Calculated properties

| compound | symmetry | system | measured | theory | remark | result |
|---|---|---|---|---|---|---|
| bcc molybdenum | - | - | volume 15.59 Å³/atom (diffraction) | GGA-PBE | - | volume 15.8 Å³ per atom |
| rocksalt lead(II) sulfide | - | ε = +1.5% along [001], all other strain components zero | unstrained PbS (Fm-3m): highest zone-centre phonon 65.04 cm⁻¹ (300 K, zone-centre TO phonon) | LDA | without LO-TO splitting | highest zone-center phonon frequency 87 cm⁻¹ |
| intermetallic BaTiGa4 | P6/mmm, #191 | - | - | GGA-PBEsol | - | density of states within about 0.2 eV of the Fermi level 0.886 states/eV per atom; largest spin moment on one atom 0.499 μB |
| Ge1 S3 Se1 Sn1 | P3m1, #156 | - | - | PET-MAD-S 1.6 (machine-learned potential) | doubtful: it includes the strain energy of another functional's geometry | formation energy -0.34 eV per atom |